Calculated properties

When MgZrNb$_2$O$_8$ [#5] is calculated with HSE, the computed width of the largest electronic gap close to E$_F$ is 4.853 eV and the computed electronic gap between occupied and empty levels is 4.853 eV.
We ran BEEF-vdW on a neutral gallium antisite on the selenium site (site 6 of 7) in Ga$_7$AlSe$_7$S [#156] (48-atom cell) (remark: doubtful: the moment doesn't fit the electron count, so bands are partly filled on this k-mesh) and found that its computed width of the largest electronic gap close to E$_F$ is 0.540 eV and its computed electronic gap between occupied and empty levels is 0.000 eV.
We ran HSE on In$_5$Al$_2$NP$_6$ [#1] and found that its computed width of the largest electronic gap close to E$_F$ is 1.040 eV and its computed electronic gap between occupied and empty levels is 1.040 eV.
We ran DD-r2SCANH on Pb$_4$SSe$_2$Te [#10] and found that its computed width of the largest electronic gap close to E$_F$ is 0.644 eV and its computed electronic gap between occupied and empty levels is 0.644 eV.
We ran r2SCAN+D3(BJ)-ATM on Cd2AlBiO6 [R3] and found that its computed width of the largest electronic gap close to E$_F$ is 1.991 eV and its computed electronic gap between occupied and empty levels is 1.286 eV.
We ran DSH on As substituting for S (site 1 of 7) in Mg2Zn6S7Se [Pm] (1 in 14) (remark: doubtful) and found that its computed width of the largest electronic gap close to E$_F$ is 1.612 eV, its net spin magnetic moment per cell is 0.500 μ_B and its largest on-site spin moment is 0.201 μ_B.
We ran HSE on a neutral gallium antisite on the indium site (site 2 of 3) in In$_3$Ga$_2$As$_4$Sb [#8] (30-atom cell) and found that its computed width of the largest electronic gap close to E$_F$ is 0.441 eV and its computed electronic gap between occupied and empty levels is 0.441 eV.
When a zirconium atom occupying a tantalum lattice site in TaCoSi [#216] (1 in 8) is calculated with rVV10, the computed width of the largest electronic gap close to E$_F$ is 1.172 eV and the computed electronic gap between occupied and empty levels is 0.000 eV.
When In substituting for Ga (site 1 of 4) in Ga4AlP3As2 [R3m] (1 in 16) is calculated with HSE, the computed width of the largest electronic gap close to E$_F$ is 1.926 eV and the computed electronic gap between occupied and empty levels is 1.926 eV.
When a neutral copper antisite on the hafnium site in InCuHfSe$_3$ [#63] (36-atom cell) is calculated with HSE, the computed width of the largest electronic gap close to E$_F$ is 0.904 eV and the computed electronic gap between occupied and empty levels is 0.000 eV.
When a neutral vacancy on the magnesium sublattice (site 2 of 3) in Mg$_5$Zn$_3$O$_8$ [#10] (32-atom cell) is calculated with r2SCAN+D4, the computed width of the largest electronic gap close to E$_F$ is 3.607 eV and the computed electronic gap between occupied and empty levels is 0.000 eV.
When La2ScAlO6 [R3] is calculated with evGW0@PBEsol, the computed width of the largest electronic gap close to E$_F$ is 6.840 eV and the computed electronic gap between occupied and empty levels is 6.840 eV.
We ran HSE on a neutral native zinc interstitial in Zn$_8$SeTe$_7$ [#8] (32-atom cell) and found that its computed width of the largest electronic gap close to E$_F$ is 0.482 eV and its computed electronic gap between occupied and empty levels is 0.294 eV.
In the lab, HfS3 (P21/m) shows a band gap of 2.45 eV (monoclinic P2_1/m, single crystal, UV-VIS absorption). We ran CAM-B3LYP on HfS3 [P21/m] and found that its computed width of the largest electronic gap close to E$_F$ is 4.710 eV and its computed electronic gap between occupied and empty levels is 4.710 eV.
Measurements on GaS (P63/mmc) find a band gap of 2.5 eV. We ran DFT-LDA on GaS [#12] and found that its computed width of the largest electronic gap close to E$_F$ is 1.609 eV and its computed electronic gap between occupied and empty levels is 1.609 eV.
When a barium atom occupying a calcium lattice site in CaWO$_4$ [#15] (1 in 4) is calculated with HISS, the computed width of the largest electronic gap close to E$_F$ is 6.830 eV and the computed electronic gap between occupied and empty levels is 6.830 eV.
We ran HSE on a sulfur atom occupying a bromine lattice site in Li$_2$ClBr [#115] (1 in 8) and found that its computed width of the largest electronic gap close to E$_F$ is 4.091 eV, its computed electronic gap between occupied and empty levels is 1.431 eV, its net spin magnetic moment per cell is 1 μ_B and its largest on-site spin moment is 0.504 μ_B.
When a lead atom occupying a tin lattice site in Ca$_2$SnGeTe$_4$ [#10] (1 in 4) is calculated with HISS, the computed width of the largest electronic gap close to E$_F$ is 1.843 eV and the computed electronic gap between occupied and empty levels is 1.843 eV.
We ran r2SCAN0 on In7P4AsSb2 [Cm] and found that its computed width of the largest electronic gap close to E$_F$ is 1.296 eV and its computed electronic gap between occupied and empty levels is 1.296 eV.
When Ag$_3$PO$_4$ [#2] is calculated with GGA-PBEsol, the computed width of the largest electronic gap close to E$_F$ is 0.385 eV and the computed electronic gap between occupied and empty levels is 0.385 eV.
When a palladium atom occupying an yttrium lattice site in thortveitite-type Y$_2$Si$_2$O$_7$ (1 in 6) is calculated with HSE, the computed width of the largest electronic gap close to E$_F$ is 2.741 eV, the computed electronic gap between occupied and empty levels is 2.439 eV, the net spin magnetic moment per cell is 1 μ_B and the largest on-site spin moment is 0.650 μ_B.
Measurements on undoped CuWO4 (P-1) find a band gap of 2.3 eV. When a hafnium atom occupying a copper lattice site in triclinic CuWO$_4$ (1 in 4) is calculated with r2SCAN+rVV10 (remark: not the ground state), the computed width of the largest electronic gap close to E$_F$ is 0.903 eV and the computed electronic gap between occupied and empty levels is 0.000 eV.
When a neutral vacancy on the tellurium sublattice (site 1 of 4) in MgCd$_7$Te$_8$ [#42] (32-atom cell) is calculated with RS-DDH, the computed width of the largest electronic gap close to E$_F$ is 1.855 eV and the computed electronic gap between occupied and empty levels is 1.855 eV.
We ran HSE on a cadmium atom occupying a zinc lattice site (next to 4 Te) in Hg$_2$Zn$_2$STe$_3$ [#8] (1 in 8) and found that its computed width of the largest electronic gap close to E$_F$ is 0.601 eV and its computed electronic gap between occupied and empty levels is 0.601 eV.
We ran r²SCAN on Ti2VO6 [P42/mnm] and found that its computed width of the largest electronic gap close to E$_F$ is 1.181 eV and its computed electronic gap between occupied and empty levels is 0.000 eV.
We ran r²SCAN on In$_3$GaAl$_3$P$_7$ [#160] and found that its computed width of the largest electronic gap close to E$_F$ is 1.436 eV and its computed electronic gap between occupied and empty levels is 1.436 eV.
We ran HSE03 on Ca3AsClBr2 [P4/mmm] and found that its computed width of the largest electronic gap close to E$_F$ is 2.377 eV and its computed electronic gap between occupied and empty levels is 2.377 eV.
We ran HSE on Cd5ZnSe3Te3 [P3m1] and found that its computed width of the largest electronic gap close to E$_F$ is 1.104 eV and its computed electronic gap between occupied and empty levels is 1.104 eV.
When AgAlO2 (R-3m) is measured, the optical gap is 3.6 eV (powder, diffuse reflectance). When delafossite AgAlO$_2$ [#166] is calculated with PBE0, the computed width of the largest electronic gap close to E$_F$ is 3.583 eV and the computed electronic gap between occupied and empty levels is 3.583 eV.
In the lab, GaP (P63mc) shows a band gap of 2.19 eV (nanostructure, film, 10 K, photoluminescence excitation). When wurtzite GaP [P63mc] is calculated with MS2, the computed width of the largest electronic gap close to E$_F$ is 1.853 eV and the computed electronic gap between occupied and empty levels is 1.853 eV.
When Sr$_2$In$_4$O$_7$N [#28] (middle pair) is calculated with vdW-DF-C09 (remark: doubtful: a label or description may not fit the structure that was computed), the computed width of the largest electronic gap close to E$_F$ is 0.633 eV and the computed electronic gap between occupied and empty levels is 0.020 eV.
When a chromium atom occupying a molybdenum lattice site (site 1 of 3) in WMo$_3$S$_6$Te$_2$ [#156] (1 in 9) is calculated with r²SCAN, the computed width of the largest electronic gap close to E$_F$ is 0.205 eV and the computed electronic gap between occupied and empty levels is 0.205 eV.